DFT results

Compound & Space group & System & Functional & Calculated direct gap Eg,dir [eV] & lab value \\
\hline
GeSi3O8 & C2 & - & HSE06@PBE & 6.550 & - \\
ZrHfS3Se & P3m1 & biaxially strained by +2.4% in the (0001) plane & HSE06@PBE & 2.373 & - \\
zinc-blende SiGe & F-43m & -2.25% biaxial strain in the (001) plane, other dimensions held & PBE & 1.998 & - \\
HgMg2SeTe2 & I-4m2 & - & PBE+D3(BJ) & 0.718 & - \\
AgCsO & I4/mmm & - & HSE06@PBE & 2.945 & - \\
AlYO3 & P3m1 & - & HSE06 & 4.630 & - \\
YMgKN2 & P-4m2 & at 3 gigapascals & PBEsol & 1.720 & - \\
alpha-GeSe & - & biaxially strained by +1% in the (100) plane & HSE06@PBE & 1.493 & unstrained GeSe (orthorhombic layered, Pnma): smallest direct gap 1.21 eV (300 K, photoreflectance) \\
ZnF2 & Fm-3m & - & GW (G₀W₀@PBE) & 6.779 & ZnF2 (P42/mnm): band gap 7.0 eV \\
Ru2Ge3 & P-4c2 & +0.75% biaxial strain in the (001) plane & HSE06@PBE & 0.746 & unstrained Ru2Ge3 (tetragonal (high-temperature), P-4c2): band gap 0.34 eV (high-temperature phase, from resistivity, resistivity vs temperature) \\
MoW3S7Te & - & 2D form, biaxial strain ε∥ = -1.2% & HSE06@PBE & 2.267 & - \\
WSTe & R3m & - & optB88-vdW & 1.418 & - \\
CdI2 & - & sheet & r2SCAN & 3.119 & - \\
Zn3CdS4 & P3m1 & ε_[0001] = +2.4%, uniaxial & GLLB-SC & 2.625 & Cd0.25Zn0.75S (alloy, P63mc): band gap 3.2 eV (film, optical absorption) \\
TaLi5O5 & C2/m & ε_[100] = +1.6%, uniaxial & GW (G₀W₀@PBE) & 5.939 & - \\
ZnCd3Se4 & P-43m & with the lattice vectors of Cd3ZnS4 & HSE06@PBE & 1.852 & - \\
wurtz-stannite GaCd2AgS4 & - & - & SCAN & 1.471 & optical gap 2.15 eV (orthorhombic, 300 K) \\
Y4AsO4Cl & P2/m & - & PBE0@PBE & 2.698 & - \\
ZrPbMg2O6 & Fm-3m & - & HSE06@PBE & 2.168 & - \\
SnSi4 & Imma & - & r2SCAN & 0.211 & - \\
Ge3CO8 & C2 & with the lattice vectors of Si3CO8 & PBEsol & 3.384 & - \\
Mg2OsH6 & Fm-3m & +2% biaxial strain in the (111) plane & GW (G₀W₀@PBE) & 4.593 & - \\
SnMgO2 & Imma & - & mBJ & 2.202 & - \\
ZnLiPO4 & I-4 & ε_[001] = +2%, uniaxial & HSE06@PBE & 7.045 & - \\